- ordered In1.5Al0.5S3 (space group R3): HSE12s+SOC calculated minimum direct band gap 2.297 eV, hole conductivity effective mass (directional harmonic mean) 0.654 m_e
- ordered Cd0.4Zn0.6S0.4Te0.6 (space group R3m), +1.6% biaxial strain parallel to (0001): DD-RSH-CAM calculated minimum direct band gap 1.317 eV
- Ruddlesden-Popper Ba2SnO4 (space group I4/mmm): HSE06 calculated minimum direct band gap 4.724 eV
- Hf2CN4 (space group P-3m1), uniaxial strain ε = -1% along [0001]: LDA calculated minimum direct band gap 2.601 eV
- HgAlPSe (space group R3m): HSE06 calculated minimum direct band gap 1.380 eV
- layered hexagonal MgMoN2: GLLB-SC calculated minimum direct band gap 2.020 eV
- MgIn2Se4 (space group Fd-3m): r2SCAN0 calculated minimum direct band gap 2.897 eV
- Na2MoO2S2 (space group C2/c): HSE12s calculated minimum direct band gap 3.040 eV, Hill shear modulus 10.02 GPa, isotropic Young's modulus in the Voigt–Reuss–Hill (VRH) scheme 25.93 GPa, polycrystalline Poisson's ratio ν (Hill average) 0.294, longitudinal sound speed in the polycrystalline material 3.619 km/s, shear sound speed (polycrystalline) 1.956 km/s
- Sr2GaSbO6 (space group I4/m): EV93 calculated minimum direct band gap 1.877 eV
- cesium lithium aluminum chloride (Cs2LiAlCl6) (space group Fm-3m): HSE06 calculated minimum direct band gap 5.340 eV
- hafnium selenide (HfSe2) (space group R-3m): HSE06+D3 calculated minimum direct band gap 2.217 eV; vs expt.: HfSe2 (1T, P-3m1): smallest direct gap 2.02 eV (reflectivity)
- CsKAg2ZrS4 (space group P2), +2.4% biaxial strain parallel to (010): DD-RSH-CAM calculated minimum direct band gap 4.438 eV
- ordered Ga0.25Al0.75Sb (space group R3m): SCAN0 calculated minimum direct band gap 1.891 eV
- scandium yttrium gallium nitride (Sc2YGaN4) (space group R3m), at the lattice parameters of Sc2InGaN4: LDA calculated minimum direct band gap 1.264 eV
- AlB2As3 (space group I-4m2), P = 10 GPa: AM05 calculated minimum direct band gap 0.747 eV
- In2AlP2As (space group I-4m2), P = 1 GPa: DD-RSH-CAM calculated minimum direct band gap 1.688 eV